Simulation summary

C1b MnPtSb / WC / degree of spin polarisation around EF: 75.16 % / highest spin moment of any atom: 3.780 μB; vs experiment: ordered moment 4.02 μB (for Mn, XMCD sum rules)
CrMnTe2 (space group R3m, No. 160) / DFT-PBEsol (remark: doubtful: the average over energy may be far from the value at the Fermi level itself, and can even change the other way) / degree of spin polarisation around EF: 90.72 %
NdAuAl4Ge2 (space group R-3m, No. 166), ε_biax = +2% in the (10-10) plane, all other strains zero / DFT-PBE / degree of spin polarisation around EF: 69.02 % / highest spin moment of any atom: 3.402 μB / elastic strain energy: 8.051 meV atom⁻¹ / direction-averaged in-plane stress σip (positive for tension): 3.072 GPa
CoAg2Al (space group P3m1, No. 156), 5 GPa / DFT-PBEsol (remark: doubtful) / degree of spin polarisation around EF: -32.82 % / highest spin moment of any atom: 0.998 μB
Mn2AlC2 (space group Cmmm, No. 65), keeping the Mn2AlB2 lattice / DFT-PBE (remark: doubtful) / degree of spin polarisation around EF: 15.49 %
K3NaCuCl6 (space group R-3m, No. 166) / DFT (LDA) (remark: doubtful: the average over energy may be far from the value at the Fermi level itself, and can even change the other way) / degree of spin polarisation around EF: -28.44 %
Cr2S2Se, sheet / DFT-PBE (remark: doubtful: the average over energy may be far from the value at the Fermi level itself, and can even change the other way) / degree of spin polarisation around EF: 96.95 %
Cu2ZnSiO4 (space group P-3m1, No. 164) / DFT-PBEsol / degree of spin polarisation around EF: -18.80 % / highest spin moment of any atom: 0.081 μB